First-principles data

Q: What does DFT (PBEsol) give for Cr₃Pt (Pm3̄m, no. 221)?
A: The density of electronic states g(E) within roughly 0.2 eV on either side of the Fermi level is 1.195 states/eV per atom and the ⟨v_F⟩ is 3.896 10⁵ m/s.

Task: estimate the DD-r²SCANH result for γ-tellurium dioxide (under +4.5% shear between [010] and [100]).
Answer: theoretical minimum vertical band gap 5.408 eV
As measured, unstrained TeO2 (alpha-TeO2 (paratellurite), P41212) has a smallest direct gap of 3.79 eV (powder, diffuse reflectance spectroscopy).

Q: What does TASK give for B₅AlN₄P₂ (R3, no. 146) ((0001) in-plane biaxial strain of +1%)?
A: The theoretical minimum vertical band gap is 3.173 eV.

Task: estimate the DFT (PBEsol) result for AgCu₂In₅ (Cm, no. 8) ((001) in-plane biaxial strain of -2.4%).
Answer: cell volume per atom 19.8 A^3/atom

Task: estimate the GFN1-xTB (tight binding) result for V₄TiC₅ (R3̄m, no. 166) (at 1.5 GPa).
Answer: cell volume per atom 8.8 A^3/atom

Q: What does DFT (r2SCAN) give for CsCl-type uranium arsenide (remark: doubtful)?
A: The K_0 is 104 GPa.
Measurements on it find a bulk modulus of 121.6 GPa (8-coordinate, high-pressure phase).

Q: What does DFT (r2SCAN) give for aluminum titanate (Al₂TiO₅) (Pnnm, no. 58) (at 5 GPa)?
A: The a is 7.731 Å, the lattice parameter b is 8.114 Å, the c-axis lattice parameter is 5.779 Å, the mass per unit volume is 3.331 g/cm^3, the average nearest-neighbor distance is 1.813 Å and the minimum first-shell coordination distance d_min of Ti is 1.773 Å.
Measurements on Al2TiO5 (Cmcm) at ambient pressure find a density of 3.702 g/cm³.

Task: estimate the GAM result for barium iron tantalate (Ba₂FeTaO₆) (P4/mmm, no. 123) ((001) in-plane biaxial strain of +0.8%) (remark: not the ground state).
Answer: net magnetization 0.47 μ_B/atom

Task: estimate the DFT (PBEsol) result for MgAl2O4 spinel (Fd-3m) (+1.5% uniaxial strain along [111]).
Answer: 50th-percentile optical transition energy 12.38 eV, E_strain 2.162 meV/atom and uniaxial tensile stress (negative in compression) 5.133 GPa

Q: What does DFT (PBEsol) give for TlLuTe₂ (P6₃/mmc, no. 194) (at the lattice parameters of CsLuTe₂)?
A: The K_0 is 17 GPa.

Task: estimate the DFT (PBEsol) result for NiGaF₅ (Immm, no. 71).
Answer: net magnetization 0.29 μ_B/atom

Task: estimate the PET-OMat-S (machine-learned potential) result for ZnN (F4̄3m, no. 216).
Answer: cell volume per atom 12.0 A^3/atom

Q: What does PBEsol+DMFT give for Li₂MnCl₄ (I4̄2m, no. 121) ((001) in-plane biaxial strain of +2.4%)?
A: The largest long-lived d-shell local moment in the paramagnetic state is 4.840 Bohr magnetons and the maximum instantaneous local moment of a d shell is 4.856 Bohr magnetons.

Task: estimate the DFT (PBEsol) result for Fe₆AlSi (R3̄m, no. 166).
Answer: net magnetization 1.31 μ_B/atom
Measurements on Fe3Al0.5Si0.5 (alloy) find a saturation moment per atom of 1.38 μB (10 K, spontaneous magnetisation, vibrating sample magnetometer).

Q: What does DFT (PBEsol) give for ZnCdSbN₃ (Cm, no. 8) (remark: doubtful: two programs disagree under PBEsol)?
A: The n at 589 nm is 2.683 and the k at 193 nm is 1.335.

Task: estimate the r²SCAN+D3(BJ) result for TaNbI₆Br₂ (C2, no. 5) (under uniaxial strain of -1.5% in the [010] direction).
Answer: cell volume per atom 34.4 A^3/atom